GGA-PBEsol run on CsNaPo (P4/nmm) finished: cell volume per atom = 41.6 Å3/atom
GFN1-xTB (tight binding) run on ST12 Ge, under biaxial strain of +1.5% in the (100) plane finished: cell volume per atom = 22.9 Å3/atom [experiment: unstrained Ge (P43212): volume 20.45 Å³/atom (diffraction)]
DFT-LDA run on tetragonal W₃CrO₁₂ (I4mm) finished: cell volume per atom = 13.2 Å3/atom
r²SCAN run on Ca3In2O6 (I4/mmm), at 12 GPa finished: cell volume per atom = 13.4 Å3/atom
BEEF-vdW run on hexagonal Ne (P6₃/mmc), at p = 1.5 GPa finished: cell volume per atom = 15.6 Å3/atom
GGA-PBEsol run on Ag9Cu (Pmmm) finished: cell volume per atom = 16.2 Å3/atom
SevenNet-0 (machine-learned potential) run on K2ZrI4Br2 (I4/m) finished: cell volume per atom = 42.2 Å3/atom
BEEF-vdW run on rhombohedral Ti₂Al₃Co₃ (R3̄m) finished: cell volume per atom = 13.5 Å3/atom
r²SCAN run on monoclinic GeSiO₃ (P2/c) finished: cell volume per atom = 14.2 Å3/atom
GGA-PBEsol run on monoclinic Cu₂ZnSnSTe₃ (Cm) finished: cell volume per atom = 25.6 Å3/atom
rVV10 run on SnTe2 (Pa-3), started as Pbca finished: cell volume per atom = 37.5 Å3/atom
GGA-PBEsol run on orthorhombic Sr₂Ga₂Bi (Cmmm), under biaxial strain of +3% in the (001) plane finished: cell volume per atom = 28.5 Å3/atom
vdW-DF3-opt2 run on orthorhombic GaB₃N₃P (Amm2) finished: cell volume per atom = 12.9 Å3/atom
PET-OMat-S (machine-learned potential) run on cubic Cs₂CrBr₆ (Fm3̄m) finished: cell volume per atom = 36.6 Å3/atom
GGA-PBEsol run on tetragonal Hf₂MnIr₂NiAl₂ (P4̄m2) finished: cell volume per atom = 14.5 Å3/atom
GGA-PBEsol run on tetragonal HgCd₆Te₇ (I4̄m2) finished: cell volume per atom = 34.3 Å3/atom
r²SCAN run on orthorhombic CaLaNi₂Si₄ (Amm2) finished: cell volume per atom = 17.4 Å3/atom
r²SCAN run on monoclinic BaAuAg (C2/m), uniaxial [100] strain of -1.5% finished: cell volume per atom = 28.6 Å3/atom
r²SCAN run on MgC2 (P42/mnm), -0.8% biaxial strain in the (001) plane finished: cell volume per atom = 12.6 Å3/atom
GGA-PBEsol run on Co2Au2InSb (P-6m2) finished: cell volume per atom = 15.9 Å3/atom
r²SCAN run on Fe2Ru9Cu (P4/mmm), +0.75% biaxial strain in the (001) plane (remark: doubtful) finished: cell volume per atom = 13.4 Å3/atom
GGA-PBEsol run on tetragonal Sr₄Li₃AgTe₄F₄ (I4̄2m) finished: cell volume per atom = 21.5 Å3/atom
DFT-LDA run on tetragonal AgCuBi (I4/mmm), uniaxial [100] strain of -1.2% finished: cell volume per atom = 19.1 Å3/atom
PET-MAD-S 1.6 (machine-learned potential) run on tetragonal WAu₄ (I4/m), uniaxial [100] strain of +1% finished: cell volume per atom = 17.1 Å3/atom
r²SCAN+D3(BJ) run on naphthalene (C₁₀H₈), at p = 1 GPa finished: cell volume per atom = 8.5 Å3/atom [experiment: C10H8 (P21/c) at ambient pressure: volume 9.51 Å³/atom (293 K, diffraction)]
PET-MAD-S 1.6 (machine-learned potential) run on rhombohedral CaAu₄Sb₂ (R3̄m) finished: cell volume per atom = 22.7 Å3/atom
r²SCAN run on trigonal KGeBiI₆ (P312) finished: cell volume per atom = 45.2 Å3/atom
PET-MAD-S 1.6 (machine-learned potential) run on monoclinic Cu₂SiS₃ (Cc) finished: cell volume per atom = 17.4 Å3/atom
GGA-PBEsol run on hexagonal CdMoF₆ (P6₃/mmc) finished: cell volume per atom = 16.8 Å3/atom
r²SCAN+D3(BJ) run on InSbTe3 (P3m1) finished: cell volume per atom = 32.3 Å3/atom
HSE06+D3 run on LiAg2PCl6 (R3), -2% biaxial strain in the (0001) plane finished: cell volume per atom = 32.7 Å3/atom
PET-OMat-S (machine-learned potential) run on Y3B (R-3m) finished: cell volume per atom = 26.9 Å3/atom